DFT results

AM05 gives CdTe a lattice constant a of 6.521 Å. When it is measured, a = 6.46 Å (diamond-like).

SCAN predicts that B2 HfRu (Pm-3m) has a volume of 16.5 Å³/atom. As measured, HfRu (Pm-3m) has a volume of 16.77 Å³/atom (diffraction).

HSE06 gives monoclinic CuNb₃O₈ (P2₁/c) (on the r2SCAN structure) a calculated band gap of 1.78 eV. Measurements on it find a band gap of 1.3 eV (300 K).

HSE06+D3 predicts that orthorhombic BaZnF₄ (Cmc2₁) (remark: of the electrons alone, at long wavelengths) has a refractive index of 1.52 and a birefringence of 0.0311. When it is measured, the refractive index is 1.5214 (at 589 nm, greatest principal value).

r2SCAN predicts that α-quartz-type GaAsO₄ has an isotropic shear modulus of 22.9 GPa, an isotropic Young's modulus of 57.2 GPa, an isotropic Poisson's ratio of 0.247, an elastic constant C11 of 55.2 GPa, an elastic constant C12 of 22.4 GPa and an elastic constant C13 of 24.2 GPa. As measured, it has a C11 of 59.3 GPa (by Brillouin spectroscopy, on a single crystal) and a C12 of 21.1 GPa (single crystal, Brillouin spectroscopy).

rev-vdW-DF2 gives cubic YbB₆ (Pm3̄m) a volume of 9.9 Å³/atom.

revPBE gives fluorite CdF₂ an elastic constant C33 of 150 GPa, an elastic constant C44 of 11.8 GPa and an elastic constant C66 of 11.8 GPa. Experimentally, it has a C44 of 21.8 GPa.

r²SCAN+rVV10 predicts that orthorhombic LiGaS₂ (Pna2₁) has a lattice constant a of 6.503 Å, a lattice constant b of 7.829 Å and a lattice constant c of 6.217 Å. In experiments on it, a = 6.513, b = 7.863, c = 6.218 Å (diffraction, on the paper's own axes).